crystal	space group	system	lab value	method	remark	result
trigonal HfAs2O6F2	#164	keeping the HfP2O6F2 lattice	-	SevenNet-l3i5+D3(BJ) (machine-learned potential)	without LO-TO splitting	highest optical phonon frequency at Γ 1064 cm⁻¹
trigonal Rb2AgRhH6	#164	-	-	mBEEF	-	heat of formation -0.3 eV/atom
cubic CaPdF6	#225	keeping the SrPdF6 lattice	-	HSE06	-	theoretical min. direct gap 4.284 eV
rhombohedral NaAgYInI6	#146	-	-	PBEsol	-	V/N 38 A^3/atom
monoclinic MgV2S6	#12	ε_biax = -1.5% in the (001) plane	-	PBEsol	-	lowest zone-center optical phonon frequency (negative if imaginary) 77.79 cm⁻¹
rhombohedral SnGe3S2Se2	#160	ε_biax = -0.5% in the (0001) plane	-	PBEsol	without LO-TO splitting	highest optical phonon frequency at Γ 251 cm⁻¹
rhombohedral V2W2O11	#166	-	-	rVV10	doubtful	hole effective mass mh* harmonically averaged over directions 2.241 mₑ
cubic titanium trialuminide	-	-	-	LDA	-	V/N 15 A^3/atom
Ta2AlC MAX phase	-	ε_biax = -3% in the (11-20) plane	-	LDA	-	N(E) within ~0.2 eV of EF 0.307 states/eV per atom
Cs2SCl4Br2	I4/mmm	-	-	PBEsol	-	hole effective mass mh* harmonically averaged over directions 2.071 mₑ; G_VRH 6.63 GPa; Young's modulus (Voigt–Reuss–Hill average) 16.70 GPa; second-order elastic constant C11 22.70 GPa; second-order elastic constant C12 5.77 GPa; second-order elastic constant C13 8.06 GPa
MgZn3CdTe5	P1	-	-	r2SCAN	-	heat of formation -0.7 eV/atom
orthorhombic FrCs3Br4	#65	ε_biax = -2.25% in the (010) plane	-	HSE06	-	theoretical min. direct gap 5.402 eV
tetragonal GaAlBi2	#122	-	-	PBEsol	doubtful; metallic, and in good metals electrons carry most of the heat; the lattice part leaves out scattering by electrons, so may be too high	lattice thermal conductivity in the c direction at 300 K 13.32 W/m·K
tetragonal PtNiCu2	#123	-	-	PBEsol	-	ab-plane ρ × λ 5.888 10⁻¹⁶ Ω m²; ρ × λ parallel to the c axis 9.283 10⁻¹⁶ Ω m²; ν (Hill average) 0.352; aggregate compressional wave velocity VP 4.836 km s⁻¹; transverse wave speed cT in a polycrystalline solid 2.308 km s⁻¹; θD from the mean sound velocity 336.8 K
tetragonal TiVC	#129	keeping the TiVN lattice	-	HSE06	-	theoretical VBM–CBM gap 0.0 eV
GaTaO4	Cmmm	+2% uniaxial strain along [100]	unstrained GaTaO4 (P2/c): band gap = 4.61 eV (powder, diffuse reflectance)	r2SCAN	-	theoretical VBM–CBM gap 2.4 eV
trigonal LaYCN2O2	#156	at 10 GPa	-	HSE06	-	lowest zone-center optical phonon frequency (negative if imaginary) 104.5 cm⁻¹
trigonal MgMnTeO6	#149	-	-	HSE06	not the ground state	V/N 11 A^3/atom
monoclinic In3Ga2P4Sb	#8	-	-	MS-B86bl	-	theoretical VBM–CBM gap 0.7 eV
trigonal CdBeZn2S4	#156	-	-	HSE06	without LO-TO splitting	highest optical phonon frequency at Γ 599 cm⁻¹
tetragonal CaRhAl4Si2	#123	-	-	r2SCAN	without LO-TO splitting	highest optical phonon frequency at Γ 447 cm⁻¹
Zr2Co2Zn	C2/m	-	-	SOGGA	-	N(E) within ~0.4 eV of EF 0.892 states/eV per atom
tetragonal La2Sc2Sn2N	#139	-	-	r2SCAN	-	heat of formation -1.3 eV/atom
Ta2V3Cr	R-3m	-	-	HSE06	-	V/N 14 A^3/atom
Ru2NiAl3	P-3m1	+4.5% biaxial strain in the (0001) plane, other dimensions held	-	HSE06	-	theoretical VBM–CBM gap 0.0 eV
trigonal barium disilicide	-	ε_biax = -1.5% in the (11-20) plane	unstrained BaSi2 (P-3m1): volume = 25.20 Å³/atom (diffraction)	PBEsol	-	V/N 24 A^3/atom
Al2O3	P63/mmc	at 4 GPa	Al2O3 (α, R-3c) at ambient pressure: band gap = 8.7 eV (single crystal)	LDA	-	theoretical min. direct gap 4.523 eV
SiH3Br	Cmc21	at 4 GPa	-	r2SCAN	-	theoretical min. direct gap 5.027 eV
cubic LiRuGa2	#225	-	volume = 14.03 Å³/atom (diffraction)	MS2	-	V/N 13 A^3/atom
rhombohedral LiYTe2	#166	-	-	r2SCAN-L	-	hole effective mass mh* harmonically averaged over directions 0.567 mₑ
tetragonal K2GaH5	#123	-	-	PBEsol+D3(BJ)	-	second-order elastic constant C13 13.82 GPa; second-order elastic constant C33 79.34 GPa; second-order elastic constant C44 21.10 GPa; ν (Hill average) 0.205; aggregate compressional wave velocity VP 4.621 km s⁻¹; transverse wave speed cT in a polycrystalline solid 2.816 km s⁻¹
monoclinic YPb2SbO6	#12	-	YPb2SbO6 (C2/c): volume = 14.33 Å³/atom (300 K, diffraction)	r2SCAN+SOC	-	V/N 14 A^3/atom